According to PBE, orthorhombic SnGeO₄ (Pnc2, no. 30) has a lattice constant a of 5.061 angstrom, a b-axis lattice constant of 4.616 angstrom, a cell parameter along the c axis of 5.630 angstrom, a calculated density of 6.446 g/cm3 and an average nearest-neighbour interatomic distance of 1.917 angstrom. At the r2SCAN level, a 2D sheet of TaTeSe (+2.4% in-plane uniaxial strain perpendicular to the shortest lattice vector, other dimensions fixed) shows a density of states N(E) averaged over approximately E_F ± 0.2 eV of 0.852 states/eV per atom, an elastic strain energy of 5.675 meV per atom and a σ_2D (uniaxial, tensile positive) of 2.123 N/m. At the SevenNet-l3i5 (machine-learned potential) level, tetragonal Ba₂ZrPbO₆ (P4/mmm, no. 123) (+1.2% biaxial strain parallel to (001)) shows an elastic strain energy of 3.722 meV per atom and a half-trace of the in-plane stress tensor (compression negative) of 3.050 GPa. At the PBE level, Sr2BiTaO6 (P4/mmm) shows a lattice constant a of 4.274 angstrom, a cell parameter along the c axis of 8.562 angstrom, a calculated density of 7.019 g/cm3 and an average nearest-neighbour interatomic distance of 2.246 angstrom. At the LDA level, tetragonal silicon disulfide (I-42d, no. 122) (+0.75% biaxial strain parallel to (001)) shows a lowest zone-centre optic mode frequency (negative when imaginary) of 118.6 cm-1, a mean electronic dielectric constant ε_∞ of 5.732, a long-wavelength index of refraction (isotropic average) of 2.394 and an extraordinary minus ordinary refractive index of 0.021. At the r2SCAN level, rhombohedral Li₂MgMn₃O₈ (R-3m, no. 166) shows a net magnetic moment μ of 0.64 μB/atom. In the lab, Li2MgMn3O8 (P4332) shows a net moment of 0.643 μB/atom (roughly, at 1.8 K, by magnetisation measurements, on a polycrystal). At the PBE level, thortveitite-type magnesium pyroarsenate (C2/m, no. 12) (-1.5% biaxial strain parallel to (010)) shows a lattice constant a of 6.548 angstrom, a b-axis lattice constant of 8.789 angstrom, a cell parameter along the c axis of 4.757 angstrom, a calculated density of 3.874 g/cm3, an average nearest-neighbour interatomic distance of 1.766 angstrom and a shortest O nearest-neighbour distance of 1.692 angstrom. In the lab, Mg2As2O7 (C2/m) shows a = 6.567, b = 8.524, c = 4.739 Å (X-ray diffraction, on the paper's own axes). In the lab, unstrained Mg2As2O7 (thortveitite type, C2/m) shows a density of 3.982 g/cm³ (directly measured density). According to PBE, YTaO4 (I-4m2) has a calculated band-gap energy of 2.68 eV. In the lab, YTaO4 (phase not stated) shows an optical gap of 5.0 eV (luminescence excitation spectrum). At the PBEsol level, zincblende beryllium sulfide shows a conduction-band effective mass of 0.36 m_0. At the revTPSS level, cubic Y₃Ni₆Si₂ (Im-3m, no. 229) ([111] axis strained uniaxially by +2.4%) (remark: doubtful: the average over energy may be far from the value at the Fermi level itself, and can even change the other way) shows a density of states N(E) averaged over approximately E_F ± 0.4 eV of 0.764 states/eV per atom. At the PBE level, orthorhombic ScAlN₂ (Pna2₁, no. 33) shows an enthalpy of formation of -1.50 eV/atom. According to HSE06@PBE, orthorhombic Ga₃PAsSb (Imm2, no. 44) has a calculated band-gap energy of 1.00 eV.